Q: What does optB88-vdW give for AlSb (P4_2/mnm) (on the lattice of GaSb) (remark: without LO-TO splitting)?
A: The highest phonon wavenumber at q = 0 (without LO–TO splitting) is 314 cm⁻¹.
As measured, unstrained AlSb (F-43m) has a highest zone-centre phonon of 319 cm⁻¹ (infrared reststrahlen reflectivity).

Q: What does PET-OMat-S (machine-learned potential) give for HfTi3C4 (Pm-3m) (remark: without LO-TO splitting)?
A: The highest phonon wavenumber at q = 0 (without LO–TO splitting) is 650 cm⁻¹.